Q: What does DFT-LDA give for Ge11Si3 in Cm, monoclinic?
A: The electron band mass is 0.13 m₀.

Task: estimate the rSCAN result for AlTaSe4 in I41md.
Answer: D(E) averaged from about 0.4 eV below to about 0.4 eV above EF 0.200 states/eV per atom

Task: estimate the CHGNet 0.3.0 (machine-learned potential) result for MoNb3O6 in R3, rhombohedral (-0.5% equibiaxial strain in (0001)).
Answer: volume 12.0 A^3/atom

Task: estimate the rev-vdW-DF2 result for beta-zirconium nitride iodide.
Answer: calculated smallest direct gap 1.806 eV

Q: What does PBE+U give for Cs2F6MnZn in P4/mmm, tetragonal?
A: The net spin moment is 0.00 μB/atom.

Task: estimate the PET-OMAD-S (machine-learned potential) result for InPPt2 in Pmn21, orthorhombic (-1% uniaxial deformation along [001]).
Answer: strain-induced change in total energy 0.616 meV per atom and uniaxial stress (tension positive) -1.173 GPa

Q: What does PET-OMAD-S (machine-learned potential) give for CuInO8W2 in C2/c, monoclinic (-0.5% equibiaxial strain in (001))?
A: The volume is 11.5 A^3/atom.
In the lab, unstrained CuInO8W2 (C2/c) shows a volume of 11.68 Å³/atom (diffraction).

Q: What does DFT (PBE) give for HfO8Ti3 in Immm, orthorhombic (-1% uniaxial deformation along [010])?
A: The strain-induced change in total energy is 1.438 meV per atom and the uniaxial stress (tension positive) is -3.930 GPa.

Q: What does WC give for CuAu-ordered GaInSb2 (remark: doubtful)?
A: The isotropic shear modulus μ (Hill approximation) is 22.46 GPa, the E_VRH is 58.00 GPa, the Hill-averaged Poisson ratio is 0.291, the Vickers hardness (empirical model) is 3.391 GPa, the longitudinal wave velocity of the polycrystalline aggregate is 3.713 km s⁻¹ and the aggregate shear-wave velocity VS is 2.015 km s⁻¹.

Task: estimate the DFT (PBEsol) result for RuNiAl2 in P4/mmm.
Answer: enthalpy of formation -0.69 eV per atom

Task: estimate the rVV10 result for Mo2S3Se in P21/m (remark: doubtful: it includes the strain energy of another functional's geometry).
Answer: enthalpy of formation -0.85 eV per atom

Task: estimate the DFT (PBEsol) result for HfN3NbZr in P-3m1, trigonal (-3% equibiaxial strain in (0001)).
Answer: relative change in the (0001) interplanar spacing 3.022 %

Q: What does DFT (PBE) give for AgI3KLi in Pmm2, orthorhombic?
A: The volume is 37.2 A^3/atom.

Q: What does GFN1-xTB (tight binding) give for 3R-MoS2 in R3m (+1.5% biaxial strain in the (0001) plane, other dimensions held) (remark: doubtful: it relaxed to a cell whose proportions differ from the given one's by over 8%; without LO-TO splitting)?
A: The ω_max(Γ) is 393 cm-1.
Measurements on unstrained MoS2 (P63/mmc) find a highest zone-centre phonon of 470 cm⁻¹ (300 K, infrared reflectivity).

Q: What does HSE06@PBE give for cesium strontium chloride in Cmcm, orthorhombic (-0.75% equibiaxial strain in (100))?
A: The calculated energy band gap is 6.84 eV.

Task: estimate the DFT (PBE) result for CeNO4 in Cmcm (-3% uniaxial strain along [100]).
Answer: net spin moment 0.17 μB/atom

Q: What does HSE06@PBE give for Al2LuO6Y in P4/mmm, tetragonal?
A: The calculated smallest direct gap is 5.478 eV.

Task: estimate the HSE06@PBE result for a sheet of GaS.
Answer: calculated energy band gap 3.36 eV

Q: What does HSE06@PBE give for BKLi2N2 in I4/mmm, tetragonal?
A: The calculated smallest direct gap is 5.338 eV.

Task: estimate the HSE06@PBE result for a sheet of silicon monophosphide.
Answer: EA 3.63 eV

Task: estimate the GW (G0W0 from PBE) result for GaInN2 in P3m1, trigonal.
Answer: calculated energy band gap 0.90 eV
In experiments on In0.5Ga0.5N (alloy, wurtzite, P63mc), the band gap is 1.75 eV (film, 295 K, optical absorption).

Q: What does DFT (PBE) give for a sheet of WMoS4?
A: The EA is 4.15 eV.

Task: estimate the DFT (PBEsol) result for B2 rhodium aluminide.
Answer: D(E) averaged from about 0.2 eV below to about 0.2 eV above EF 0.266 states/eV per atom, Fermi-surface average of vF 5.735 10⁵ m/s, polarization-averaged intraband plasma energy 4.934 eV and mean ρ0 × λ over crystal directions 16.91 10⁻¹⁶ Ω m²

Q: What does r2SCAN meta-GGA give for α-anhydrous magnesium sulfate (-2.25% uniaxial deformation along [010], cell otherwise fixed)?
A: The average nearest-neighbour interatomic distance is 1.554 Å, the shortest bond length from Mg to its first coordination sphere is 1.987 Å and the distance from Mg to its farthest first-shell neighbor is 2.125 Å.

Q: What does DFT (PBEsol) give for PbS5Sn4 in I4/mmm, tetragonal (+2% uniaxial deformation along [001])?
A: The lattice parameter along the a axis is 4.074 Å, the unit cell dimension c is 29.45 Å, the ρ_calc is 5.725 g/cm³, the average nearest-neighbour interatomic distance is 2.861 Å, the shortest bond length from S to its first coordination sphere is 2.850 Å and the distance from S to its farthest first-shell neighbor is 3.030 Å.
In the lab, unstrained PbS5Sn4 (montesite) shows a density of 5.66 g/cm³ (natural, massive; species status uncertain).

Task: estimate the DFT (PBE) result for AgInSeTe in I212121, orthorhombic.
Answer: enthalpy of formation -0.35 eV per atom

Task: estimate the PBEsol0 result for InO3Sc in R32, rhombohedral (-4.5% biaxial strain in (0001), no Poisson relaxation).
Answer: calculated energy band gap 5.69 eV

Task: estimate the DFT (PBEsol) result for MoO6W in P4mm, tetragonal (+1.2% equibiaxial strain in (110)) (remark: doubtful: the cells may differ in a second way, such as a distortion that only some of them made, so their differences needn't come from the stated change).
Answer: hole conductivity effective mass (directional harmonic mean) 3.146 m₀ and strain-induced change in total energy 3.966 meV per atom

Q: What does MACE-MPA-0+D3(BJ) (machine-learned potential) give for Al3N7Sc4 in R-3m, rhombohedral (-1% equibiaxial strain in (0001))?
A: The strain-induced change in total energy is 3.463 meV per atom and the mean in-plane stress σ∥ (positive = tensile) is -5.667 GPa.

Task: estimate the DFT (PBE) result for tetragonal strontium hafnium oxide in I4/mcm, tetragonal (+1.5% equibiaxial strain in (001)).
Answer: relative change in the (001) interplanar spacing -0.711 %

Q: What does rev-vdW-DF2 give for Ge2SbGaTe5 in P3m1 (+1.5% biaxial strain in the (0001) plane)?
A: The volume is 28.6 A^3/atom.

Task: estimate the r2SCAN meta-GGA result for mercury(II) sulfide in P63mc, hexagonal (+2.25% equibiaxial strain in (0001)) (remark: without LO-TO splitting).
Answer: ω_max(Γ) 272 cm-1
In experiments on unstrained HgS (cinnabar, P3121), the highest zone-centre phonon is 347.6 cm⁻¹ (powder, Raman spectroscopy).